With r2SCAN, we obtain for hexagonal MoReSe4 (space group P-6m2) an average DOS within approximately ±0.2 eV of the Fermi level of 0.365 states/eV per atom, a spin polarisation in the vicinity of the Fermi level of 90.08 % and a largest on-site spin moment of 0.936 Bohr magnetons. With PBE, we obtain for monoclinic ordered Mg0.5Zn0.5O (space group C2/m) a cell parameter a of 10.08 Å, a lattice parameter b of 3.039 Å, a unit-cell parameter c of 5.251 Å, a theoretical density of 5.105 g/cm³, a mean nearest-neighbour distance of 2.134 Å and a lattice parameter β (conventional cell) of 100.1 °. With PBEsol, we obtain for monoclinic ZrRuGe2Si2 (space group C2) (-3% axial strain along [010] at fixed cross-section) a mean nearest-neighbour distance of 2.627 Å, a minimum first-shell coordination distance d_min of Zr of 2.628 Å and a largest Zr–ligand distance in the first coordination shell of 2.766 Å. With GFN1-xTB (tight binding), we obtain for fluorite-type CoSi2 (-1.6% (110) biaxial strain) (remark: without LO-TO splitting) a top zone-centre optical mode of 360 cm^-1. Calculations on orthorhombic TiTa2Al9 (space group Fmmm) with PET-OMat-S (machine-learned potential) yield a volume of 15.9 Å³/atom. With r2SCAN, we obtain for trigonal LaScO3 (space group P3m1) a volume of 13.9 Å³/atom. In experiments on LaScO3 (Pnma), the volume is 13.31 Å³/atom (diffraction). Calculations on YAlGa4N6 (space group Cm) with PBEsol yield a hole eff. mass (directional harmonic avg.) of 1.458 m₀. Calculations on hexagonal ReMoTe4 (space group P-6m2) with LDA (remark: doubtful: it includes the strain energy of another functional's geometry) yield a formation enthalpy of -0.04 eV/atom. With r2SCAN, we obtain for rhombohedral MnFe3 (space group R-3m) (remark: doubtful: it includes the strain energy of another functional's geometry) a formation enthalpy of 0.21 eV/atom. Calculations on orthorhombic W2CoNi (space group Pmmm) with r2SCAN yield a computed band gap E_g of 0.00 eV. Calculations on orthorhombic ordered Ta0.25Nb0.75N (space group Pmm2) with MACE-MPA-0+D3(BJ) (machine-learned potential) yield a lowest zone-center optical phonon frequency (negative if imaginary) of 98.00 cm^-1. With LDA, we obtain for orthorhombic MnFe2Ni9 (space group Cmmm) (under an applied pressure of 3 GPa) a net spin moment of 1.16 μ_B/atom. Calculations on monoclinic YNbO4 (space group P2/c) with PBEsol (remark: without LO-TO splitting) yield a top zone-centre optical mode of 793 cm^-1. Experiment gives YNbO4 (M fergusonite (monoclinic), C2/c) a highest zone-centre phonon of 832 cm⁻¹ (Raman-active modes only, Raman spectroscopy). With bond-order (force field), we obtain for cubic ZnTe (space group F-43m) (+0.5% (110) biaxial strain) an energy relative to the unstrained structure of 0.395 meV per atom and a mean biaxial stress (tension positive) of 0.459 GPa. With SevenNet-0 (machine-learned potential), we obtain for cubic BaGd (space group Pm-3m) (+1% (001) biaxial strain) an energy relative to the unstrained structure of -1.214 meV per atom and a mean biaxial stress (tension positive) of -0.355 GPa. With MACE-MPA-0 (machine-learned potential), we obtain for tetragonal ordered Ba0.5Ca0.5HfO3 (space group P4/mmm) (remark: without LO-TO splitting) a top zone-centre optical mode of 790 cm^-1. Calculations on tetragonal ZnBa2Ca2Pd3O8 (space group P4/mmm) with MACE-MPA-0 (machine-learned potential) yield a lowest zone-center optical phonon frequency (negative if imaginary) of -82.12 cm^-1. Calculations on orthorhombic CdZn2S3 (space group Imm2) ((100) biaxial strain, ε_∥ = +1%, ε_⊥ = 0) with HSE06@PBE yield a computed band gap E_g of 2.45 eV. With PBEsol, we obtain for a nanosheet of In3Se2S (in-plane ε_xx = ε_yy = +1%) (remark: doubtful) a conduction band minimum below the vacuum level of 4.60 eV. Calculations on YSc2InN4 (space group Pmm2) with r2SCAN yield a cell parameter a of 3.291 Å, a lattice parameter b of 4.661 Å, a unit-cell parameter c of 6.570 Å, a theoretical density of 5.762 g/cm³, a mean nearest-neighbour distance of 2.279 Å and a minimum first-shell coordination distance d_min of In of 2.332 Å. With r2SCAN, we obtain for Ti2HfCN2 (space group I4/mmm) (-4.5% uniaxial strain along [001]) a computed band gap E_g of 0.00 eV. Calculations on 8H-SiC (uniaxial [1-100] strain of -0.8%) with PBE yield a volume of 10.4 Å³/atom. In experiments on unstrained SiC (8-layer polytype, P63mc), the volume is 10.34 Å³/atom (diffraction). With PBE, we obtain for rhombohedral CoGe (space group R-3m) an average DOS within approximately ±0.2 eV of the Fermi level of 0.822 states/eV per atom, a mean Fermi velocity ⟨v_F⟩ of 3.447 10⁵ m/s, a spin polarisation in the vicinity of the Fermi level of -16.59 % and a largest on-site spin moment of 0.195 Bohr magnetons. With MACE-MPA-0 (machine-learned potential), we obtain for cubic PtNiSi (space group F-43m) (under an applied pressure of 10 GPa) a volume of 14.0 Å³/atom. Calculations on orthorhombic ordered Mg2Hf0.5Ti0.5O4 (space group P222_1) with MACE-MPA-0+D3(BJ) (machine-learned potential) yield a volume of 11.3 Å³/atom. Calculations on tetragonal ordered CaCl0.4Br1.6 (space group P4/n) with PBE yield a hole eff. mass (directional harmonic avg.) of 2.617 m₀. With r2SCAN, we obtain for hexagonal ReO3 (space group P6_322) a computed band gap E_g of 0.00 eV. As measured, ReO3 (Pm-3m) has a band gap of 0 eV (metallic, no gap). With LDA, we obtain for rhombohedral ordered AlP0.5As0.5 (space group R3m) (uniaxial [0001] strain of +3%) a CBM effective mass of 0.32 m₀. Calculations on hexagonal Sr6GaN5 (space group P6_3/mcm) with PBE yield a Debye characteristic temperature from elastic data of 303.6 K. With PBE+D3(BJ), we obtain for sphalerite ZnSe a volume of 22.8 Å³/atom. Experiment gives it a volume of 22.76 Å³/atom (diffraction). With PBEsol, we obtain for tetragonal LaAlO3 (space group I4/mcm) a volume of 10.8 Å³/atom. Experiment gives LaAlO3 (Pm-3m) a volume of 11.11 Å³/atom (diffraction). With LDA, we obtain for monoclinic TaMoAs2Cl2 (space group Cm) (uniaxial [001] strain of -1.2%) an average DOS within approximately ±0.2 eV of the Fermi level of 0.478 states/eV per atom.